Calculated properties

[DFT (r2SCAN)] TiBiCaO₅ (space group P2₁/c) (remark: has imaginary modes): frequency of the most unstable phonon mode = -428 cm^-1
[PBEsol + SOC] LaMgPt4 (space group F-43m): superconducting gap parameter Δ = 0.11 meV, London penetration length = 65 nm, SC coherence length (ξ) = 500 nm, phonon-enhanced Sommerfeld coefficient = 12 mJ/(K² mol of formula units), total DOS at the Fermi level (both spins) = 0.56 per eV per atom, plasma energy ħω_p = 3.7 eV
[r2SCAN + SOC] Sn₄Bi₂Se₇ (space group C2/m), conduction electrons (remark: The undoped crystal's own electrons and holes change the coefficient by 10 μV/K or more up to 10²⁰ per cm³ at 300 K, up to 10²⁰ at 600 K and up to 10²¹ at 900 K, and the second set's often at heavier doping and lower temperature too. Those values hang on the overlap, and on giving electrons and holes the same relaxation time. r2SCAN can close a real gap. HSE06 gives these bands no gap): maximum power factor per unit relaxation time (PF/τ) at 300 K = 18 ×10¹⁰ W/(m K² s), maximum power factor per unit relaxation time (PF/τ) at 600 K = 21 ×10¹⁰ W/(m K² s), maximum power factor per unit relaxation time (PF/τ) at 900 K = 22 ×10¹⁰ W/(m K² s)
[DFT (r2SCAN)] SrLa2O4 (space group Fd-3m), at 600 K: cubic anharmonic force as a percentage of the harmonic force at classical thermal displacements = 23, four-phonon share of heat-carrying phonon scattering in per cent = 9, percentage contribution of tunneling to thermal conductivity = 11
[DFT (r2SCAN)] Cd₂Cu₂Ba₂S₅ (space group C2/m): frequency of the strongest IR mode = 188 cm^-1, highest infrared intensity among the vibrational modes = 799 km/mol, sum of infrared (IR) band intensities = 3080 km/mol, maximum polar LO phonon wavenumber = 306 cm^-1
[r2SCAN+rVV10] orthorhombic SiP2 (space group Pbam): cell volume per atom = 20.7 Å³/atom [lab value: SiP2 (Pa-3): volume 15.28 Å³/atom (diffraction)]
[DFT (r2SCAN)] Mg₂CuO₃ (space group C2/m): phonon cutoff frequency = 681 cm^-1, DOS-weighted average phonon frequency ωav = 358 cm^-1, θD (from mean phonon frequency) = 688 K, width of the widest forbidden frequency range between phonon bands = 0 cm^-1, ZPVE = 66.7 meV/atom, constant-volume specific heat capacity at 298 K = 0.721 J/g·K
[r2SCAN+U] Mo₃InLiO₈ (space group P3m1): optical dielectric constant = 6.25, ionic dielectric constant = 7.19, refractive index = 2.50, birefringence = 0.619, electronic zero-frequency reflectivity R(0) = 0.184, clamped-ion polarisability = 21.8 Å³ per formula unit
[r2SCAN+rVV10] Sr5Si2P6 (space group Pbam), at 300 K: median velocity of phonons carrying heat along the best-conducting direction = 1.9 km s⁻¹, median heat-carrier lifetime in the most thermally conductive direction = 6.4 ps
[DFT (r2SCAN)] Ba3CrN3 (space group P63/m): single-axis rms displacement u_rms (Ba, 298 K) = 0.107 Å, single-axis rms displacement u_rms (Cr, 298 K) = 0.094 Å, single-axis rms displacement u_rms (N, 298 K) = 0.115 Å
[DFT (r2SCAN)] Cd4OF6 (space group P42/nmc), at 300 K: κ_lat = 3.2 W/(m·K), kL (no isotope scattering) = 3.2 W/(m·K), κph with boundary scattering for 100 nm grains = 2.4 W/(m·K), thermal diffusivity of the lattice = 1.2 mm²/s, CV/V = 2.65 MJ/(m³ K), heat-capacity-weighted anharmonic phonon linewidth as a percentage of frequency = 5.6
[r2SCAN+rVV10] ReBr₃ (rhenium(III) bromide) (space group R-3m): single-axis rms displacement u_rms (Re, 0 K) = 0.031 Å, single-axis rms displacement u_rms (Br, 0 K) = 0.048 Å
[DFT (r2SCAN)] zeta-Ti₄N₃: mean onsite force constant of the titanium atoms = 223 N/m, mean onsite force constant of the nitrogen atoms = 244 N/m
[DFT (r2SCAN)] Li₂SeO₄·H₂O (space group P2₁): phonon cutoff frequency = 3676 cm^-1, highest zone-center longitudinal optical phonon frequency = 3676 cm^-1, DOS-weighted average phonon frequency ωav = 670 cm^-1, θD (from mean phonon frequency) = 1286 K, width of the widest forbidden frequency range between phonon bands = 1928 cm^-1, ZPVE = 124.6 meV/atom
[DFT (r2SCAN)] PdBaSb₂ (space group Cmcm): highest phonon energy ħω_max = 20 meV
[DFT (r2SCAN)] ordered Mg₀.₇₅Cd₀.₂₅O (space group Pmn2₁): εs = 6.6